DFT results

In experiments on NaBiO3 (R-3), the volume is 14.30 Å³/atom (diffraction). When NaBiO3 (P-1) is calculated with r2SCAN+rVV10, the average volume per atom is 14 Å³/atom.